DFT results

InAlS₂ in Ima2, no. 46 / OFR2 / calculated E_gap 1.22 eV
Rb₅RhTeO₂ in P4/mmm, no. 123 / BEEF-vdW / calculated E_gap 1.13 eV
MoOs3 in Pmmn / rev-vdW-DF2 / average DOS within approximately ±0.2 eV of the Fermi level 0.795 states/eV per atom
IrNiGe₂Si₂ in R-3m, no. 166 / MACE-MPA-0 (machine-learned potential) / compression modulus 154 GPa
Al₆N₅As in R3, no. 146, under biaxial strain of +1% in the (0001) plane, other dimensions fixed / TASK / hole effective mass mh* harmonically averaged over directions 0.851 m_0
YLuCu₂Te₄ in P2/m, no. 10 / r2SCAN / theoretical density 6.721 g/cm3 / mean distance to the closest neighbouring atom 2.709 Å / unit cell dimension a 6.909 Å / length of lattice vector b 4.314 Å / unit-cell parameter c 7.479 Å / conventional-cell β 92.37 deg
SrCaPd₂Sn₄Si₂ in C2, no. 5 / r2SCAN / formation enthalpy -0.35 eV atom⁻¹
15R-ZnS, +1.5% [1-100]/[11-20] shear strain / r2SCAN / calculated lowest direct bandgap 2.739 eV; vs experiment: unstrained ZnS (F-43m): band gap 3.7 eV (295 K, optical transmission)
SrZrWO6 in P312 / PBEsol / formation enthalpy -2.90 eV atom⁻¹
TaNb5C6 in R32, -1.5% biaxial strain in the (0001) plane / LDA / average DOS within approximately ±0.4 eV of the Fermi level 0.418 states/eV per atom
V₂Pd₃ in I4/mmm, no. 139, uniaxial [110] strain of +1.5% / r2SCAN / unit cell dimension a 2.710 Å / unit-cell parameter c 19.31 Å / theoretical density 9.867 g/cm3 / mean distance to the closest neighbouring atom 2.647 Å / shortest Pd–neighbor distance in the first coordination shell 2.633 Å / distance from Pd to its farthest first-shell neighbor 2.885 Å
Nb₂O₅ in Pnma, no. 62 / r2SCAN / V/N 14.1 Å3/atom; vs experiment: Nb2O5 (C2/c): volume 11.91 Å³/atom (diffraction)